PET-OMat-S (machine-learned potential) predicts that Lu2Ir3Ga intermetallic [R-3m] (remark: without LO-TO splitting) has a highest zone-center phonon frequency of 287 cm-1. r²SCAN+D3(BJ)-ATM predicts that double perovskite TaInBa2O6 (remark: without LO-TO splitting) has a highest zone-center phonon frequency of 823 cm-1. DFT-PBEsol predicts that Sb2Se3 [R-3c] (remark: without LO-TO splitting) has a highest zone-center phonon frequency of 184 cm-1. In the lab, Sb2Se3 (orthorhombic Pbnm, Pnma) shows a highest zone-centre phonon of 213.3 cm⁻¹ (single crystal, Raman spectroscopy). DFT-r2SCAN gives Pt3CdO6 [Cmmm] (remark: without LO-TO splitting) a highest zone-center phonon frequency of 690 cm-1. MACE-MPA-0 (machine-learned potential) predicts that Mn2FeNi9 intermetallic [P-3m1] (remark: without LO-TO splitting) has a highest zone-center phonon frequency of 276 cm-1. DFT-r2SCAN predicts that the magnesium scandium indium sulfide MgScInS4 [Imma] (remark: without LO-TO splitting) has a highest zone-center phonon frequency of 378 cm-1. rVV10 predicts that RbHI2 [C2/c] (on the lattice of CsHI2) (remark: without LO-TO splitting) has a highest zone-center phonon frequency of 779 cm-1. r²SCAN+D3(BJ) predicts that ordered In0.125Ga0.875Se0.75S0.25 [P3m1] (-2% axial strain in the [11-20] direction) (remark: without LO-TO splitting) has a highest zone-center phonon frequency of 334 cm-1. DFT-PBEsol gives BaNiIn intermetallic [P63/mmc] (remark: without LO-TO splitting) a highest zone-center phonon frequency of 177 cm-1. rVV10 gives Zr3S4Te2 [P3m1] (-3% biaxial strain in the (0001) plane) (remark: without LO-TO splitting) a highest zone-center phonon frequency of 333 cm-1. DFT-PBEsol predicts that CdS [P63mc] (remark: without LO-TO splitting) has a highest zone-center phonon frequency of 296 cm-1. In experiments on CdS (F-43m), the highest zone-centre phonon is 246 cm⁻¹ (film, 4.1 nm, 100 K, in situ resonant Raman). DFT-r2SCAN gives Li3PSe4 [Pmn21] (P = 1.5 GPa) (remark: without LO-TO splitting) a highest zone-center phonon frequency of 458 cm-1. DFT-r2SCAN predicts that W5Pt intermetallic [Cmmm] (remark: without LO-TO splitting) has a highest zone-center phonon frequency of 202 cm-1. DFT-HSE06 gives PdAu4Sn intermetallic [C2/m] (+1.5% isotropic strain within the (010) plane) (remark: without LO-TO splitting) a highest zone-center phonon frequency of 138 cm-1. PET-OMat-S (machine-learned potential) gives SnZnCu2Se3S [Cm] (remark: without LO-TO splitting) a highest zone-center phonon frequency of 288 cm-1. SevenNet-0 (machine-learned potential) predicts that Sc2CS [R3m] (+1% isotropic strain within the (0001) plane) (remark: without LO-TO splitting) has a highest zone-center phonon frequency of 491 cm-1. DFT-PBEsol gives YGaAl2 intermetallic [P4/mmm] (remark: without LO-TO splitting) a highest zone-center phonon frequency of 291 cm-1. PET-OMat-S+D3(BJ) (machine-learned potential) gives Ga3AlPAs3 [P3m1] (-2% biaxial strain in the (0001) plane) (remark: without LO-TO splitting) a highest zone-center phonon frequency of 388 cm-1. WC predicts that the calcium silver silicide Ca2AgSi [Fm-3m] (remark: without LO-TO splitting) has a highest zone-center phonon frequency of 222 cm-1. DFT-PBEsol gives the sodium bismuth sulfide NaBiS2 [R-3m] (remark: without LO-TO splitting) a highest zone-center phonon frequency of 252 cm-1. DFT-PBEsol predicts that ordered Hg0.25Zn0.75S0.5Se0.5 [Pm] (+3% [100] uniaxial strain, lateral dimensions fixed) (remark: without LO-TO splitting) has a highest zone-center phonon frequency of 305 cm-1. DFT-r2SCAN gives C15 Pt2La [Fd-3m] (remark: without LO-TO splitting) a highest zone-center phonon frequency of 197 cm-1. AM05 predicts that the hafnium palladium germanide HfPdGe [F-43m] (remark: without LO-TO splitting) has a highest zone-center phonon frequency of 207 cm-1. SevenNet-l3i5 (machine-learned potential) predicts that the titanium tantalum carbide Ti3TaC [Pm-3m] (remark: without LO-TO splitting) has a highest zone-center phonon frequency of 522 cm-1. r²SCAN+D3(BJ) predicts that ordered W0.75Mo0.25S0.75Se1.25 [P3m1] (remark: without LO-TO splitting) has a highest zone-center phonon frequency of 422 cm-1. DFT-r2SCAN predicts that ordered ZrS1.75Te0.25 [R3m] (keeping the Sn4S7Te lattice) (remark: without LO-TO splitting) has a highest zone-center phonon frequency of 322 cm-1. PET-OMat-S (machine-learned potential) predicts that the strontium gold arsenide Sr2AuAs [Fm-3m] (keeping the Ba2AuAs lattice) (remark: without LO-TO splitting) has a highest zone-center phonon frequency of 97 cm-1. PET-OMAD-S (machine-learned potential) gives the magnesium tin oxide Mg6SnO8 [Fm-3m] (remark: without LO-TO splitting) a highest zone-center phonon frequency of 592 cm-1. PET-MAD-S 1.6 (machine-learned potential) gives CsRbCa2As2 [P4mm] (remark: without LO-TO splitting) a highest zone-center phonon frequency of 222 cm-1. PET-OMAD-S (machine-learned potential) predicts that Y2CuGa [Fm-3m] (remark: without LO-TO splitting) has a highest zone-center phonon frequency of 160 cm-1. SevenNet-0 (machine-learned potential) gives the magnesium gallium bismuth oxide Mg2GaBiO6 [R3] (remark: without LO-TO splitting) a highest zone-center phonon frequency of 581 cm-1. DFT-r2SCAN gives Pd9Al2Cd [P-3m1] (on the lattice of Pd9CdIn2) (remark: without LO-TO splitting) a highest zone-center phonon frequency of 200 cm-1.